Computed values

Within PBEsol, B2 Mo1 Sc1 (Amm2, No. 38) is found to have a room-temperature resistivity of 15.0 μΩ cm.

Hf2 N2 S1 (P-3m1, No. 164) was studied in HSEsol, where its theoretical band gap E_g equals 1.64 eV.

Within GFN1-xTB (tight binding), Ga2AlP3 (I-4m2) (+0.75% biaxial strain in the (001) plane) is found to have a strain energy per atom of 0.789 meV per atom and an average of the two in-plane principal stresses (tension taken as positive) of 0.756 GPa.

Within HSE06+D3, As1 Ca2 P1 S6 (R3, No. 146) is found to have a V/N of 25.1 Å3/atom.

Sc1 Si4 Ta1 Zr4 (P4/m, No. 83) was studied in r2SCAN, where its V/N equals 18.2 Å3/atom.

Within MGGAC, Co1 Ir1 Nb1 Ru1 (Pmmm, No. 47) (at 4.5 GPa) is found to have a DOS near E_F (about ±0.2 eV) of 0.703 states/eV per atom and a mean carrier speed at the Fermi energy of 4.525 10⁵ m/s.

Al1 As1 In4 Sb4 (R3m, No. 160) was studied in PET-OMat-S (machine-learned potential), where its elastic constant C44 equals 16.62 GPa, its Poisson's ratio (Hill) equals 0.292, its theoretical Vickers hardness (H_v, empirical model) equals 2.912 GPa, its aggregate compressional wave velocity V_P equals 3.571 km/s, its transverse elastic wave velocity in the polycrystal equals 1.936 km/s and its Θ_D (elastic) equals 198.9 K.

Within PBEsol, HfNb2O7 (Pa-3) (at 6 GPa) (remark: without LO-TO splitting) is found to have an ω_max(Γ) of 979 cm⁻¹.

Cu1 Ga2 Li1 Se4 (I-4, No. 82) (uniaxially strained by +1.5% along [110]) was studied in r2SCAN, where its static dielectric constant κ equals 9.6.

NbSnS2Se2 (P-3m1) was studied in LDA, where its heat of formation equals -0.67 eV atom⁻¹.

Within PBEsol, Pb6 Se1 Te5 (C2/m, No. 12) is found to have a heat of formation of -0.39 eV atom⁻¹.

In1 Mg5 Pd1 (P4/mmm, No. 123) was studied in PBEsol, where its frequency of the lowest Γ-point optical mode (negative values denote imaginary frequencies) equals 96.68 cm⁻¹.

Ge (at 2 GPa) was studied in PBEsol (remark: without LO-TO splitting), where its ω_max(Γ) equals 296 cm⁻¹. Experiment gives Ge (Fd-3m) at ambient pressure a highest zone-centre phonon of 301 cm⁻¹ (Raman spectroscopy).

Within r2SCAN, Cu2ZnSnS4 (I-42m) (+3% uniaxial strain along [100]) is found to have a strain energy per atom of 2.971 meV per atom and an applied uniaxial stress (σ > 0 for tension) of 1.652 GPa.

Within r²SCAN+SOC, Cr1 Ir3 (Pm-3m, No. 221) is found to have a DOS near E_F (about ±0.2 eV) of 0.684 states/eV per atom, a maximum site-projected spin moment of 2.479 Bohr magnetons and a maximum magnitude of the site-projected orbital moment of 0.079 Bohr magnetons.

Ge2 S2 Se4 Te1 (C2, No. 5) (uniaxially strained by -2% along [010]) was studied in r²SCAN+rVV10, where its unit cell dimension a equals 6.360 Å, its lattice parameter b equals 10.79 Å, its unit cell dimension c equals 6.241 Å, its theoretical density equals 5.064 g/cc, its ⟨d_NN⟩ equals 2.503 Å and its minimum first-shell distance around Se equals 2.544 Å.

WPtNi (P4/nmm) was studied in optB88-vdW+SOC, where its net magnetization equals 0.17 μ_B/atom.

Within PBEsol on HSE06 bands + SOC, LiMgP (R-3m) is found to have a mean mobility of electrons over crystal directions at 300 K of 264.6 cm²/(V s), an ab-plane electron mobility μ_e at T = 300 K of 271.1 cm²/(V s), a μ_n (∥ c, T = 300 K) of 251.8 cm²/(V s) and a hole mobility along the c axis at 300 K of 91.60 cm²/(V s).

NiAs-type TiSe (biaxially strained by +1% in the (11-20) plane) was studied in LDA, where its V/N equals 16.3 Å3/atom. In the lab, unstrained TiSe (P63/mmc) shows a volume of 17.06 Å³/atom (diffraction).

Within PET-OMat-S (machine-learned potential), As2 Nb1 Si2 Zr1 (P4mm, No. 99) is found to have a Hill shear modulus of 82.10 GPa, a polycrystalline Young's modulus (Hill) of 203.3 GPa, an elastic constant C11 of 233.9 GPa, an elastic constant C12 of 69.50 GPa, an elastic constant C13 of 79.09 GPa and an elastic constant C33 of 244.1 GPa.

Hg1 S2 Sn1 (R-3m, No. 166) was studied in HSE06 (remark: doubtful: it relaxed to a cell whose proportions differ from the given one's by over 8%), where its V/N equals 28.6 Å3/atom.

Au2 Ca1 Sc1 Ta1 (I-4m2, No. 119) was studied in PET-MAD-S 1.6 (machine-learned potential) (remark: without LO-TO splitting), where its ω_max(Γ) equals 249 cm⁻¹.

Within SevenNet-l3i5 (machine-learned potential), Hg1 Pb2 S6 Sn3 (Cm, No. 8) is found to have a frequency of the lowest Γ-point optical mode (negative values denote imaginary frequencies) of 24.84 cm⁻¹.

Within rVV10, As2 Cd1 Ge2 (R-3m, No. 166) (remark: without LO-TO splitting) is found to have an ω_max(Γ) of 192 cm⁻¹.

Within PBEsol, ferroelectric orthorhombic HfO2 is found to have a theoretical band gap E_g of 4.33 eV. Experiment gives HfO2 (phase not stated) a band gap of 5.65 eV (indirect).

Within PBEsol, Al3 Au2 Cu1 Hf1 Ti2 (Amm2, No. 38) is found to have a DOS near E_F (about ±0.2 eV) of 0.662 states/eV per atom, a Hill shear modulus of 63.79 GPa, a polycrystalline Young's modulus (Hill) of 166.6 GPa, a Poisson's ratio (Hill) of 0.306, an aggregate compressional wave velocity V_P of 4.989 km/s and a transverse elastic wave velocity in the polycrystal of 2.639 km/s.

Within PET-OMat-S (machine-learned potential), BaSr3Pd (Pm-3m) is found to have a heat of formation of -0.28 eV atom⁻¹.

Within r2SCAN, SrAuSn2Si (I4mm) is found to have a theoretical density of 7.441 g/cc, a ⟨d_NN⟩ of 2.799 Å, a unit cell dimension a of 4.770 Å, a unit cell dimension c of 10.79 Å and an average Au-site bond length (first coordination sphere) of 2.411 Å.

Within mBJ, Cd3 Mg3 Se5 Te1 (P3m1, No. 156) is found to have a theoretical band gap E_g of 1.67 eV.

Within revPBE0, PbSn3Se4 (Cmmm) is found to have a theoretical band gap E_g of 0.38 eV.

Ag1 Ga2 Sc3 (P4/mmm, No. 123) was studied in PET-OMAD-S (machine-learned potential), where its V/N equals 18.6 Å3/atom.

Within rev-vdW-DF2, Al3 In1 P1 Sb3 (R3m, No. 160) is found to have a V/N of 29.0 Å3/atom.